compound; symmetry; case; expt.; method; remark; result
C2 Hf3 N3 Zr2; No. 107; -; -; r2SCAN-L; -; mean density of states in a window of roughly ±0.4 eV centred on E_F 0.254 states/eV per atom
Sc1 Zr8; No. 191; -; -; HSE12; -; calculated band gap E_g 0.00 eV
Hf1 Se3 Sn1; No. 11; ultrathin sheet, layer count 1; -; N12-SX; -; IP 5.13 eV
Ru1 Sn2; No. 140; Be-for-Sn substitution (BeSn), 1 out of 16; -; r2SCAN+SOC; doubtful: it includes the strain energy of another functional's geometry; energy of substitution 1.17 eV
Co4 Ge3 Nb4 Si1; No. 215; -; -; r2SCAN meta-GGA; -; bulk modulus B_0 199 GPa
Mn3Si4; I4/mmm; (001) surface, 9.2 Å film; -; HSE06 hybrid DFT; -; net spin moment 0.22 μB/atom
B2 F2 O3 Pb1; No. 157; -; -; TPSS; -; CBM effective mass 0.95 m₀
chalcopyrite ZnSiP2; No. 122; Ni-for-Zn substitution (NiZn), 1 out of 8; -; r2SCAN meta-GGA; -; energy of substitution 1.01 eV
C2 Nb1 Ta1; No. 2; neutral vacancy on the C sublattice (VC) (site 5 of 5), 32-atom simulation cell; -; TM; -; mean density of states in a window of roughly ±0.4 eV centred on E_F 0.353 states/eV per atom
Ag5 Se1 Te2; No. 15; -; -; r2SCAN meta-GGA; -; ΔH_f -0.04 eV/atom
O1 Sn2 Ti6; No. 164; neutral vacancy on the Ti sublattice (VTi), pure-element reservoirs, 27-atom supercell; -; HSE06 hybrid DFT; doubtful: it includes the strain energy of another functional's geometry; formation energy 1.60 eV
Ba1 Cu3 O4; No. 65; In-for-Cu substitution (InCu) (site 2 of 2), 1 out of 12; -; r2SCAN meta-GGA; -; "lattice parameter a 5.571 angstrom; unit-cell edge length b 11.16 angstrom; unit-cell parameter c 3.911 angstrom; average bond length at the dopant site (4 nearest neighbors) 2.052 angstrom; volume change per atom 1.706 %"
Hf1 O6 Sn1 Sr2; No. 87; Pb-for-Sn substitution (PbSn), 1 out of 4; -; r2SCAN meta-GGA; -; "lattice parameter a 5.737 angstrom; unit-cell parameter c 8.277 angstrom; average bond length at the dopant site (6 nearest neighbors) 2.132 angstrom; volume change per atom 1.273 %"
(1 1 0) Al1 Ir1 Mn2 surface; No. 216; 8.3 Å thick film; -; r2SCAN+rVV10; -; electron work function 4.62 eV
(0 1 0) H1 N1 Sr1 surface; No. 63; 12.6 Å thick film; -; HSE06 hybrid DFT; -; calculated lowest direct bandgap 1.647 eV
SnS; P4/nmm; (001) surface, 11.8 Å film; bulk SnS (alpha-SnS, orthorhombic Pnma): smallest direct gap = 1.3 eV (single crystal, 300 K, spectroscopic ellipsometry); HISS; -; calculated lowest direct bandgap 1.722 eV